Computed values

Within PBE0, YScTa2Ir4Sb4 (space group Pm) (1 + 1 superlattice) is found to have a calculated band gap of 2.10 eV.
CaGeN (space group P4/nmm) was studied in HSE06, where its calculated band gap equals 0.00 eV.
Within HSE06, Zr2ZnN (space group Cmcm) is found to have a calculated band gap of 0.00 eV.
tetragonal Ti3Au (space group P4/mmm) was studied in LDA, where its calculated band gap equals 0.00 eV. As measured, Ti3Au (A15, Pm-3n) has a band gap of 0 eV (a metal, no gap).
Within PBEsol, orthorhombic ordered Sn0.5Ge0.5O2 (space group Cmmm) (1 + 1 superlattice) (remark: doubtful: two programs disagree under PBEsol) is found to have a calculated band gap of 0.93 eV.
orthorhombic ordered TiIrSi0.5Ge0.5 (space group Pmn2_1) was studied in LDA, where its calculated band gap equals 0.00 eV.
A two-dimensional (2D) nanosheet of SrH2S2 (two layers, parallel, H over Sr) was studied in r2SCAN+rVV10, where its calculated band gap equals 4.24 eV.
FeB-type TiSi was studied in HSE06, where its calculated band gap equals 0.00 eV. When it is measured, the band gap is 0 eV (metallic, no gap).
cubic SiTe2 (space group Pa-3) was studied in MS2, where its calculated band gap equals 0.00 eV.
Within LDA, K2BiSbS2Te2 (space group Pm) (1 + 1 superlattice) is found to have a calculated band gap of 0.81 eV.
tetragonal LaYAl2O6 (space group P4/mmm) (1 + 1 superlattice) was studied in WC, where its calculated band gap equals 3.12 eV.
LiNbO3-type LiTaO3 was studied in GW (G₀W₀@PBE), where its calculated band gap equals 5.44 eV. Measurements on it find a band gap of 4.5 eV (UV absorption edge).
A two-dimensional (2D) nanosheet of HfSSe (two layers, turned 180°, Se over Hf) was studied in PBEsol, where its calculated band gap equals 0.70 eV.
Within PBEsol, monoclinic ZnSiSbAs (space group C2) (3 + 3 superlattice) is found to have a calculated band gap of 0.30 eV.
orthorhombic CaCoAuSiGe (space group Imm2) (1 + 1 superlattice) was studied in HSE06, where its calculated band gap equals 0.00 eV.
Within AM05, monoclinic Sc3BiSbTe (space group P2/m) (1 + 1 superlattice) is found to have a calculated band gap of 0.00 eV.
Within HSE06, orthorhombic SrLaLiSTe2 (space group Cmcm) is found to have a calculated band gap of 1.68 eV.
tetragonal LaKF4 (space group P4/mmm) was studied in HSE06, where its calculated band gap equals 9.09 eV.
Within PBEsol, Nd2InAl (space group P4/mmm) is found to have a calculated band gap of 0.00 eV.
orthorhombic KRbTiCl5 (space group Pmmm) (1 + 1 superlattice) was studied in PBEsol, where its calculated band gap equals 0.00 eV.
monoclinic AgGa2S3Br (space group Cm) was studied in HSE06, where its calculated band gap equals 2.51 eV.
Within r2SCAN, orthorhombic TaTiIr10 (space group Pmmm) (1 + 1 superlattice) is found to have a calculated band gap of 0.00 eV.
InSb (space group P4/nmm) was studied in PBEsol, where its calculated band gap equals 0.00 eV. As measured, InSb (zincblende, F-43m) has a band gap of 0.18 eV (298 K).
Within r2SCAN-L, tetragonal LaC2 (space group I4/mmm) is found to have a calculated band gap of 0.00 eV. In the lab, it shows a band gap of 0 eV (tI6 (CaC2 type), a metal, no gap).